DFT results

Crystal  Symmetry  measured  Method  Result
NaAs4O6I  P6/mmm, hexagonal  -  r2SCAN+rVV10  density 4.26 g/cm³; cohesive energy 3.98 eV/atom
SnBr2 (stannous bromide)  Pnma, orthorhombic  -  an independent-particle absorption spectrum (r2SCAN, shifted to HSE06's gap)  photon energy at which absorption reaches 1 per μm 3.14 eV; electronic permittivity by independent particles 5.86; Abbe number 10.5; calculated height of the onset of absorption above the band gap 0.03 eV
ThMg2Sn2  P-3m1, trigonal  -  r2SCAN+rVV10  net magnetic moment 0.00 μB/atom
YNb3O6  C2/m, monoclinic  -  r2SCAN  density 5.94 g/cm³; cohesive energy 6.78 eV/atom; states at Fermi level 0.182 per eV per atom
Sr3SiO5 (tristrontium silicate)  P4/ncc, tetragonal  -  r2SCAN  mean electron effective mass 0.43 m_e
Pb2(SeO3)F2  Cm, monoclinic  -  r2SCAN+rVV10  volume 16.1 Å³/atom
CaTi2O4-type magnesium chromite  -  MgCr2O4 (Fd-3m): volume = 10.32 Å³/atom (293 K, diffraction)  r2SCAN+U  volume 9.4 Å³/atom
Lu2IrPd  P4/mmm, tetragonal  -  r2SCAN  density 13.98 g/cm³; cohesive energy 5.96 eV/atom; states at Fermi level 0.511 per eV per atom